compound; symmetry; method; remark; compression modulus [GPa]; observed
cubic magnesium monosulfide (MgS); F-43m; DFT-HSE06; -; 59; MgS (Fm-3m): bulk modulus = 78.9 GPa
orthorhombic ZrSc4N5; Immm; PET-MAD-S 1.6 (machine-learned potential); -; 206; -
rhombohedral La8As5S3; R-3m; DFT-PBEsol; -; 77; -
SrRh3Zn2; P6/mmm; DFT-HSE06; -; 120; -
monoclinic Sn2Li4S5O; Cm; MACE-MPA-0+D3(BJ) (machine-learned potential); -; 40; -
cubic AlTi3C; Pm-3m; DFT-PBEsol; -; 164; bulk modulus = 140.4 GPa (powder)
orthorhombic Ti2HfO; Cmmm; SevenNet-l3i5 (machine-learned potential); -; 148; -
Ir4Al3Sn3; P2/m; PET-OMat-S (machine-learned potential); -; 150; -
tetragonal Al2SiSe; I-42d; DFT (LDA); -; 66; -
Nb2Au12ZnNi; I4/mmm; PET-OMat-S (machine-learned potential); -; 141; -
CuAgSn8; C222; DFT-r2SCAN; -; 56; -
tetragonal Sn2IrRhBa; I-4m2; PET-OMat-S (machine-learned potential); -; 58; -
tetragonal Ag8Ni; I4/mmm; PET-OMat-S (machine-learned potential); -; 96; -
hexagonal ordered W0.75Mo0.25C; P-6m2; DFT-PBEsol; -; 400; -
orthorhombic ordered SnSe1.5Te0.5; Pmn2_1; rVV10; doubtful: it relaxed to a cell whose proportions differ from the given one's by over 8%; 37; -
monoclinic Au2Ir2RhRu3Mg8; Pm; PET-OMAD-S (machine-learned potential); -; 125; -
Y6AuSe5; C2/m; PET-MAD-S 1.6 (machine-learned potential); -; 61; -
ZnIn2S4; P-42m; PET-OMat-S (machine-learned potential); -; 41; -
tetragonal AgCdY10; I4/mmm; PET-MAD-S 1.6 (machine-learned potential); -; 41; -
monoclinic Ga4AlInPAs5; Cm; PET-OMat-S (machine-learned potential); -; 60; -
rhombohedral GdBaO2; R-3m; SevenNet-l3i5 (machine-learned potential); -; 84; -
MgYPdAu; F-43m; DFT-PBEsol; -; 97; -
triclinic GaAuTe3; P-1; PET-OMat-S+D3(BJ) (machine-learned potential); -; 31; -
Y3PTe2; P-3m1; PET-OMat-S (machine-learned potential); -; 64; -
monoclinic BiSO3F; P2_1/m; SevenNet-0 (machine-learned potential); -; 43; -
Fe2GeO5; Cmcm; DFT-PBEsol; -; 132; -
tetragonal SnLaZn; I4/mmm; DFT-HSE06; -; 58; -
La2YRhPd2Sn3; Amm2; DFT-PBEsol; -; 101; -
rhombohedral ordered Ba0.5Sr0.5Cl2; R-3m; MACE-MPA-0 (machine-learned potential); -; 30; -
tetragonal CuNiLaSi2; P4/nmm; DFT-PBEsol; -; 129; -
orthorhombic Ni2PdPt2Fe5; Pmmm; DFT-PBEsol; -; 216; -
tetragonal PbSnZnCdAs4; I-4; PET-MAD-S 1.6 (machine-learned potential); -; 54; -